DFT results

formula & symmetry & system & method & remark & result & measured \\
\hline
ordered Cs$_{0.5}$Rb$_{0.5}$S & Imm2 & - & r²SCAN & - & average volume per atom 40.6 Å³ per atom & - \\
Pt$_2$Zr$_2$GeSi & R3m & - & r²SCAN & - & average volume per atom 19.3 Å³ per atom & - \\
Pt$_2$Ta & Immm & +2.4% shear, axes [100] and [010] & PET-MAD-S 1.6 (machine-learned potential) & without LO-TO splitting & maximum zone-center phonon frequency (no LO-TO splitting) 167 cm⁻¹ & - \\
Co₂TbSi₂ & I4/mmm, #139 & - & HSE06 & - & average volume per atom 14.4 Å³ per atom & volume 14.82 Å³/atom (diffraction) \\
In$_7$N$_3$Sb$_4$ & R3 & pressurized to 4 GPa & r²SCAN & - & average volume per atom 23.4 Å³ per atom & - \\
Y4CuZn & P4/mmm & - & HSE06 & without LO-TO splitting & maximum zone-center phonon frequency (no LO-TO splitting) 155 cm⁻¹ & - \\
GaCaSi & Pmmm & lattice fixed to that of SrGaSi & PBEsol & - & electronic DOS in a window of about ±0.2 eV centered on the Fermi energy 0.390 states/eV per atom; ħω_p (directional average) 4.142 eV; orientation-averaged ρλ product 18.64 10⁻¹⁶ Ω m² & - \\
WMoNb$_4$C$_2$N$_4$ & Cm & - & PBEsol & - & bulk modulus 345 GPa & - \\
PdV$_2$BaO$_8$ & P$\bar{3}$ & +2% (11$\bar{2}$0) biaxial strain & PBEsol & - & lowest zone-centre optic mode frequency (negative when imaginary) 57.32 cm⁻¹; average ε$_∞$ 5.622; static refractive index n(0) averaged over directions 2.371 & - \\
Ti$_4$O & Pm$\bar{3}$m & - & TM & - & ΔE$_f$ -1.16 eV per atom & - \\
Ni$_2$MgAsP & Fmm2 & - & HSE06 & - & calculated E$_{gap}$ 0.00 eV & - \\
V4SnC2Se & P-6m2 & - & PET-MAD-S 1.6 (machine-learned potential) & - & single-crystal elastic constant C44 90.08 GPa; Poisson's ratio (Voigt–Reuss–Hill average) 0.254; v$_L$ (polycrystal) 6.300 km/s; transverse sound velocity v$_t$ of the polycrystalline aggregate 3.619 km/s; Debye temperature (elastic) 510.9 K & - \\
SiP & R$\bar{3}$m & -2% (0001) biaxial strain & rev-vdW-DF2 & - & calculated smallest direct gap 2.061 eV & unstrained SiP (Cmc21): band gap 1.71 eV \\
VNb$_2$HfN$_4$ & P3m1 & - & LDA & - & average volume per atom 10.1 Å³ per atom & - \\
GaAl$_2$LuN$_4$ & Pmm2 & - & r²SCAN & - & ΔE$_f$ -1.30 eV per atom & - \\
hcp Au & - & - & EAM (force field) & - & average volume per atom 16.8 Å³ per atom & volume 17.77 Å³/atom (diffraction) \\
Si$_2$CGe & Pmm2 & uniaxial ε_[010] = -2.25%, ε$_⊥$ = 0 & PBEsol & - & ⟨d$_{NN}$⟩ 2.055 Å & - \\
OsYNaH$_6$ & F$\bar{4}$3m & pressurized to 4 GPa & PBEsol & - & static ε$_r$ 10.9 & - \\
Ga$_2$In$_3$P$_4$Sb & R3m & - & r2SCAN+D4 & - & calculated E$_{gap}$ 0.00 eV & - \\
Ga$_6$P$_2$As$_3$Sb & Pmm2 & - & PBEsol & - & lowest zone-centre optic mode frequency (negative when imaginary) 48.02 cm⁻¹; orientation-averaged phonon thermal conductivity at 300 K 19.00 W m⁻¹ K⁻¹; κ$_l$,avg (300 K, no isotope scattering) 19.32 W m⁻¹ K⁻¹ & - \\
sphalerite ZnTe & - & uniaxial [111] strain of -1.6% & DD-r2SCANH & - & calculated smallest direct gap 2.450 eV & unstrained ZnTe (zinc blende, F-43m): band gap 2.25 eV \\
W4Se3S3Te2 & P1 & - & r2SCAN+rVV10 & doubtful: it includes the strain energy of another functional's geometry & ΔE$_f$ -0.57 eV per atom & - \\
Ga$_3$In$_2$As$_4$P & Cm & - & r²SCAN & - & mean bond length at the Ga site for 4-fold coordination 2.450 Å; mean bond length at the In site for 4-fold coordination 2.610 Å & - \\
InRhTe2 & R-3m & - & AM05 & - & electronic DOS in a window of about ±0.2 eV centered on the Fermi energy 0.558 states/eV per atom; average electron speed at the Fermi level 4.755 10⁵ m/s & - \\
CdZnSSe & Pmm2 & - & r²SCAN & - & ΔE$_f$ -0.82 eV per atom & - \\
SrPdF6 & Fm-3m & +3% biaxial strain in the (001) plane & mBEEF & - & calculated E$_{gap}$ 2.84 eV & - \\
Cu2MgSiSe2Te2 & C2 & - & PET-MAD-S 1.6 (machine-learned potential) & - & Hill shear modulus 22.61 GPa; VRH-averaged elastic modulus E 59.91 GPa; Poisson's ratio (Voigt–Reuss–Hill average) 0.325; v$_L$ (polycrystal) 4.185 km/s; transverse sound velocity v$_t$ of the polycrystalline aggregate 2.132 km/s; Debye temperature (elastic) 244.2 K & - \\
BaSe3 & P-421m & - & HSE06 & - & calculated smallest direct gap 2.015 eV & smallest direct gap 1.7 eV (powder, optical absorption edge) \\
SnCoCl$_5$F & P1 & - & PBEsol & - & average volume per atom 20.8 Å³ per atom & - \\
SbPO4 & Cmcm & - & r²SCAN & - & static ε$_r$ 31.9 & - \\
CaO$_2$ & Immm & - & LDA & - & average volume per atom 12.0 Å³ per atom & - \\
Ga$_2$Cu$_2$CaLa & P$\bar{3}$m1 & - & optB88-vdW & - & electronic DOS in a window of about ±0.2 eV centered on the Fermi energy 0.886 states/eV per atom & - \\